## NbO<sub>6</sub>ScSr<sub>2</sub> (P4/mmm, No. 123)
MACE-MPA-0 (machine-learned potential) results
arithmetic mean of the Voigt and Reuss shear moduli: 84.19 GPa
Young's modulus (Voigt–Reuss–Hill average): 212.1 GPa
elastic tensor component C<sub>11</sub>: 305.9 GPa
elastic tensor component C<sub>12</sub>: 74.45 GPa
elastic tensor component C<sub>13</sub>: 74.51 GPa
elastic tensor component C<sub>33</sub>: 268.0 GPa

## trigonal F<sub>6</sub>Li<sub>2</sub>Zr
SCAN results
remark: doubtful
harmonic average of the effective mass of holes over crystal directions: 2.209 mₑ

## GeSbScSe<sub>2</sub>Te<sub>2</sub> (I-4m2, No. 119), +2.4% strain along the [001] axis, no transverse cell relaxation
DFT-PBE results
remark: doubtful
DOS within ~0.2 eV of E<sub>F</sub>: 0.190 states/eV per atom

## S<sub>2</sub>SnZn (Pm, No. 6)
rVV10 results
ΔH<sub>f</sub>: -0.60 eV/atom

## F<sub>6</sub>LiMoRb<sub>2</sub> (Fm-3m, No. 225)
DFT-r2SCAN results
net magnetization: 0.30 μB/atom

## Al<sub>3</sub>Ga<sub>2</sub>InN<sub>6</sub> (Cm, No. 8), +3% strain along the [100] axis, no transverse cell relaxation
DFT-PBEsol results
harmonic average of the effective mass of holes over crystal directions: 0.536 mₑ
elastic strain energy: 9.932 meV/atom
uniaxial stress (tension positive): 9.602 GPa

## MoS<sub>2</sub>Te<sub>6</sub>W<sub>3</sub> (Pm, No. 6), ε_[100] = -3.6%, uniaxial
r2SCAN+D3(BJ) results
largest W–ligand distance in the first coordination shell: 2.811 Å
avg. transverse strain ε<sub>T</sub>: 1.263 %

## Al<sub>3</sub>As<sub>2</sub>P (P3m1, No. 156)
DFT-PBE results
aggregate shear-wave velocity V<sub>S</sub>: 3.626 km/s
Θ<sub>D</sub> (elastic): 424.1 K

## MoSe<sub>2</sub>Te<sub>2</sub>W (P-6m2, No. 187), +2.4% (0001) biaxial strain
DFT-PBE results
calculated direct band gap: 0.525 eV

## Cs<sub>6</sub>O<sub>7</sub>TiV (Pc, No. 7)
DFT-r2SCAN results
maximum local spin moment: 0.900 μ_B

## Al4GaP4Sb (Cm), -1.5% biaxial strain in the (001) plane
DFT-PBE results
average volume per atom: 22.1 Å³/atom

## AlO<sub>6</sub>Sr<sub>2</sub>Ta (C2/m, No. 12)
DFT-PBEsol results
ΔH<sub>f</sub>: -3.20 eV/atom

## SnI2, sheet
DFT-r2SCAN results
valence band maximum below the vacuum level: 6.13 eV

## Li2NbSe2 (P-4m2), P-4m2 order with 100% unlike pairs
DFT-r2SCAN results
calculated energy gap: 0.00 eV

## ordered RuGe<sub>0.25</sub>Si<sub>0.75</sub> (R3, No. 146)
DFT-r2SCAN results
min. optical phonon freq. at Γ (imag. as negative): 152.9 cm-1

## face-centered cubic Ta
EAM (force field) results
average volume per atom: 17.7 Å³/atom
experiment: Ta (P-421m): volume = 18.34 Å³/atom (diffraction)

## HfSe<sub>8</sub>TiZr<sub>2</sub> (P-4m2, No. 115)
DFT-r2SCAN results
remark: doubtful: it includes the strain energy of another functional's geometry
ΔH<sub>f</sub>: -1.15 eV/atom

## Ba<sub>2</sub>HfO<sub>6</sub>Ru (P4/mmm, No. 123), -1.6% (001) biaxial strain
DFT (LDA) results
remark: not the ground state
net magnetization: 0.00 μB/atom

## VCrCl6, sheet, +3% biaxial strain in its plane
DFT-HSE06 results
net magnetization: 0.62 μB/atom

## Pb2OSe (P-4m2)
rev-vdW-DF2 results
ρ: 8.835 g/cm3
avg. NN distance r<sub>NN</sub>: 2.754 Å
a: 4.853 Å
c lattice constant: 4.065 Å
average of the 4 shortest interatomic distances from the Se site: 2.754 Å

## Ba<sub>2</sub>O<sub>6</sub>PbTi (Amm2, No. 38), -1.5% (001) biaxial strain
LDA+U results
elastic strain energy: 5.784 meV/atom
direction-averaged in-plane stress σ<sub>ip</sub> (positive for tension): -4.523 GPa

## AlNbO<sub>6</sub>Sr<sub>2</sub> (P4/mmm, No. 123)
DFT-r2SCAN results
ρ: 5.395 g/cm3
avg. NN distance r<sub>NN</sub>: 2.083 Å
a: 3.931 Å
c lattice constant: 7.791 Å
average of the 6 shortest interatomic distances from the Al site: 1.957 Å

## NaSe<sub>2</sub>Yb (R-3m, No. 166)
DFT-PBE results
remark: 4f levels left out
calculated direct band gap: 2.953 eV

## BaO<sub>6</sub>Ru<sub>2</sub>Sr (Imm2, No. 44), +1% (001) biaxial strain
AM05 results
net magnetization: 0.35 μB/atom